With PBEsol, we obtain for ZrNb3C4 [R-3m, no. 166] (-1% equibiaxial strain in (0001)) a length of lattice vector a of 3.147 Å, a c-axis lattice parameter of 31.42 Å, a mass density of 7.725 g/cc, an average distance from each atom to its closest neighbor of 2.230 Å, a minimum distance from Nb to its nearest neighbors of 2.220 Å and a maximum distance from Nb to its first-shell neighbors of 2.224 Å.

Measurements on unstrained YSi2 (P6/mmm) find a = 3.85, c = 4.14 Å (diffraction). Measurements on unstrained YSi2 (hexagonal, P6/mmm) find a density of 4.265 g/cm³ (X-ray). With PBEsol, we obtain for hexagonal YSi2 (+1% equibiaxial strain in (0001)) a length of lattice vector a of 4.110 Å, a c-axis lattice parameter of 3.862 Å, a mass density of 4.263 g/cc, an average distance from each atom to its closest neighbor of 2.602 Å, a minimum distance from Y to its nearest neighbors of 3.059 Å and a maximum distance from Y to its first-shell neighbors of 3.059 Å.

With LDA, we obtain for TaCrN2 [P-3m1, no. 164] (keeping the TaMoN2 lattice) a magnetic moment per atom of 0.0 μ_B/atom.

Calculations on full-Heusler ScNi2In with PBE yield a Debye temperature from elastic constants of 354.7 K.

In experiments on unstrained SiC (8-layer polytype, P63mc), the volume is 10.34 Å³/atom (diffraction). Calculations on 8H-SiC [P6_3mc, no. 186] (+1.5% equibiaxial strain in (10-10)) with EDIP (force field) yield a volume of 11 Å^3/atom.

With PBE, we obtain for RbCaInP2 [P-4m2, no. 115] (-2.4% equibiaxial strain in (001)) a volume of 34 Å^3/atom.

Calculations on Ti4CoNi3Si4 [Pm] with PBE yield a length of lattice vector a of 6.154 Å, a lattice constant b of 3.661 Å, a c-axis lattice parameter of 7.014 Å, a mass density of 5.663 g/cc, an average distance from each atom to its closest neighbor of 2.394 Å and a β angle of the conventional unit cell of 90.28 degrees.

Calculations on RbLiTa2O6 [Amm2] with PBEsol (remark: doubtful: it includes the strain energy of another functional's geometry) yield an E_f of -2.7 eV per atom.